CeV2Al20 (Fd-3m): theory against experiment

### Volume
| source | value | notes |
|---|---|---|
| DFT-r2SCAN | 16.29 Å³/atom | calculated |
| experiment | 16.77 Å³/atom | 298 K, diffraction |